* rhombohedral Cd2Li5 [R-3m]: DFT (PBEsol) phonon-induced electrical resistivity parallel to the basal plane at 300 K 17.66 μΩ-cm, ρph(300 K) along c 14.14 μΩ-cm, electron-phonon coupling strength λ 0.571, electron mean free path at 300 K 6.671 nm
* hexagonal Zr3NbN4 [P-6m2]: DFT (PBEsol) phonon-induced electrical resistivity parallel to the basal plane at 300 K 73.12 μΩ-cm, ρph(300 K) along c 13.52 μΩ-cm, electron-phonon coupling strength λ 0.484, electron mean free path at 300 K 5.135 nm
* Ag [Fm-3m], +1.5% biaxial strain in the (001) plane, other dimensions held: r2SCAN meta-GGA phonon-induced electrical resistivity parallel to the basal plane at 300 K 2.051 μΩ-cm, ρph(300 K) along c 2.041 μΩ-cm, electron-phonon coupling strength λ 0.159, electron mean free path at 300 K 43.53 nm [measured: unstrained Ag (Fm-3m): resistivity = 1.61 μΩ cm (298 K, high purity), resistivity = 1.59 μΩ cm (bulk), electron–phonon coupling constant = 0.1 (empirical, from tunnelling, Tc and specific heat)]
* hexagonal close-packed osmium: DFT (PBEsol) phonon-induced electrical resistivity parallel to the basal plane at 300 K 8.038 μΩ-cm, ρph(300 K) along c 5.383 μΩ-cm, electron-phonon coupling strength λ 0.412, electron mean free path at 300 K 8.693 nm [measured: resistivity = 9.5 μΩ cm (hcp, 273 K), resistivity = 9.09 μΩ cm (273 K, electrical conductivity), electron–phonon coupling constant = 0.39 (empirical, from tunnelling, Tc and specific heat)]
* CuAl3 [P4/mmm]: r2SCAN meta-GGA phonon-induced electrical resistivity parallel to the basal plane at 300 K 3.348 μΩ-cm, ρph(300 K) along c 5.021 μΩ-cm, electron-phonon coupling strength λ 0.320, electron mean free path at 300 K 20.83 nm
* hexagonal SnAuY [P6_3mc]: DFT (PBEsol) (remark: doubtful) phonon-induced electrical resistivity parallel to the basal plane at 300 K 34.32 μΩ-cm, ρph(300 K) along c 95.61 μΩ-cm, electron-phonon coupling strength λ 0.112, electron mean free path at 300 K 28.11 nm
* bcc lithium metal, ε_biax = -2.25% in the (111) plane, all other strains zero: DFT (PBEsol) (remark: doubtful: differences from other cells or methods may come from unequal k-meshes, smearings or other settings) phonon-induced electrical resistivity parallel to the basal plane at 300 K 11.39 μΩ-cm, ρph(300 K) along c 12.36 μΩ-cm, electron-phonon coupling strength λ 0.501, electron mean free path at 300 K 10.92 nm [measured: unstrained Li (Im-3m): resistivity = 8.55 μΩ cm (DC); unstrained Li (bcc, Im-3m): resistivity = 9.26 μΩ cm; unstrained Li (phase not stated): electron–phonon coupling constant = 0.45 (point-contact (transport-like) lambda, free-electron model, point-contact spectroscopy)]
* cubic Ta (tantalum) [Im-3m], (001) biaxial strain, ε = -1%: r2SCAN meta-GGA phonon-induced electrical resistivity parallel to the basal plane at 300 K 13.89 μΩ-cm, ρph(300 K) along c 14.46 μΩ-cm, electron-phonon coupling strength λ 1.016, electron mean free path at 300 K 3.411 nm [measured: unstrained Ta (Im-3m): resistivity = 12.45 μΩ cm (293 K), resistivity = 12.3 μΩ cm (298 K, electrical conductivity), electron–phonon coupling constant = 0.67 (by McMillan's formula, inverted McMillan formula from Tc and the Debye temperature)]
* B1 scandium monosulfide, ε_[001] = +0.8%, uniaxial: r2SCAN meta-GGA phonon-induced electrical resistivity parallel to the basal plane at 300 K 35.24 μΩ-cm, ρph(300 K) along c 39.83 μΩ-cm, electron-phonon coupling strength λ 0.972, electron mean free path at 300 K 2.450 nm [measured: unstrained ScS (Fm-3m): resistivity = 20 μΩ cm (300 K); unstrained ScS (rocksalt, Fm-3m): electron–phonon coupling constant = 0.61 (ceramic, by McMillan's formula, specific heat with McMillan formula)]
* tetragonal In (indium) [I4/mmm], P = 2 GPa: DFT (PBEsol) phonon-induced electrical resistivity parallel to the basal plane at 300 K 5.994 μΩ-cm, ρph(300 K) along c 6.535 μΩ-cm, electron-phonon coupling strength λ 0.786, electron mean free path at 300 K 11.32 nm [measured: In (I4/mmm) at ambient pressure: resistivity = 8.33 μΩ cm (in the basal plane, 298 K), electron–phonon coupling constant = 0.81 (empirical value); In (tetragonal, I4/mmm) at ambient pressure: resistivity = 8 μΩ cm (single crystal, along c, 298 K)]
* hexagonal W2TiN3 [P-6m2]: r2SCAN meta-GGA phonon-induced electrical resistivity parallel to the basal plane at 300 K 35.90 μΩ-cm, ρph(300 K) along c 60.78 μΩ-cm, electron-phonon coupling strength λ 0.726, electron mean free path at 300 K 3.502 nm
* ZrTiC [R3m]: DFT (PBEsol) phonon-induced electrical resistivity parallel to the basal plane at 300 K 19.06 μΩ-cm, ρph(300 K) along c 36.62 μΩ-cm, electron-phonon coupling strength λ 0.272, electron mean free path at 300 K 7.011 nm
* AlB2-type titanium diboride [P6/mmm]: r2SCAN meta-GGA phonon-induced electrical resistivity parallel to the basal plane at 300 K 6.397 μΩ-cm, ρph(300 K) along c 8.086 μΩ-cm, electron-phonon coupling strength λ 0.126, electron mean free path at 300 K 37.45 nm [measured: resistivity = 7 μΩ cm, resistivity = 6.5 μΩ cm (single crystal, along c, 293 K)]
* trigonal Nb4Si2CN [P-3m1], in the unit cell of Nb4Al2CN: DFT (PBEsol) phonon-induced electrical resistivity parallel to the basal plane at 300 K 31.19 μΩ-cm, ρph(300 K) along c 82.49 μΩ-cm, electron-phonon coupling strength λ 0.847, electron mean free path at 300 K 2.928 nm
* NaCl-type yttrium monoselenide, ε_biax = +2% in the (001) plane, all other strains zero: DFT (PBEsol) phonon-induced electrical resistivity parallel to the basal plane at 300 K 50.82 μΩ-cm, ρph(300 K) along c 36.32 μΩ-cm, electron-phonon coupling strength λ 1.111, electron mean free path at 300 K 2.586 nm
* hcp scandium [P6_3/mmc], P = 4.5 GPa: r2SCAN meta-GGA phonon-induced electrical resistivity parallel to the basal plane at 300 K 82.43 μΩ-cm, ρph(300 K) along c 32.31 μΩ-cm, electron-phonon coupling strength λ 0.693, electron mean free path at 300 K 1.802 nm [measured: Sc (P63/mmc) at ambient pressure: resistivity = 70.9 μΩ cm (in the basal plane, 295 K, handbook value), resistivity = 26.9 μΩ cm (along c, 295 K, handbook value)]
* trigonal WHfN [P3m1], in the unit cell of HfWC: DFT (PBEsol) phonon-induced electrical resistivity parallel to the basal plane at 300 K 28.41 μΩ-cm, ρph(300 K) along c 20.08 μΩ-cm, electron-phonon coupling strength λ 0.583, electron mean free path at 300 K 4.937 nm
* L10 GaTi: r2SCAN meta-GGA phonon-induced electrical resistivity parallel to the basal plane at 300 K 12.39 μΩ-cm, ρph(300 K) along c 27.03 μΩ-cm, electron-phonon coupling strength λ 0.344, electron mean free path at 300 K 7.084 nm
* TaGa3 [I4/mmm]: DFT (PBEsol) phonon-induced electrical resistivity parallel to the basal plane at 300 K 26.85 μΩ-cm, ρph(300 K) along c 29.33 μΩ-cm, electron-phonon coupling strength λ 0.169, electron mean free path at 300 K 17.30 nm
* D022 tantalum trialuminide, P = 3 GPa: DFT (PBEsol) (remark: doubtful) phonon-induced electrical resistivity parallel to the basal plane at 300 K 22.39 μΩ-cm, ρph(300 K) along c 21.03 μΩ-cm, electron-phonon coupling strength λ 0.110, electron mean free path at 300 K 32.90 nm [measured: TaAl3 (I4/mmm) at ambient pressure: resistivity = 141.9 μΩ cm]
* trigonal MoWCSi [P3m1]: r2SCAN meta-GGA phonon-induced electrical resistivity parallel to the basal plane at 300 K 31.76 μΩ-cm, ρph(300 K) along c 15.00 μΩ-cm, electron-phonon coupling strength λ 0.340, electron mean free path at 300 K 7.364 nm
* tetragonal AlCoRhHf [P4mm], in the unit cell of TiRhCoAl: DFT (PBEsol) phonon-induced electrical resistivity parallel to the basal plane at 300 K 25.45 μΩ-cm, ρph(300 K) along c 23.93 μΩ-cm, electron mean free path at 300 K 8.098 nm
* L10 AgPd: DFT (PBEsol) phonon-induced electrical resistivity parallel to the basal plane at 300 K 2.129 μΩ-cm, ρph(300 K) along c 2.135 μΩ-cm, electron-phonon coupling strength λ 0.106, electron mean free path at 300 K 48.77 nm
* B2 LaMg [Pm-3m], ε_[001] = -2%, uniaxial: DFT (PBEsol) phonon-induced electrical resistivity parallel to the basal plane at 300 K 40.55 μΩ-cm, ρph(300 K) along c 40.96 μΩ-cm, electron-phonon coupling strength λ 0.514, electron mean free path at 300 K 3.745 nm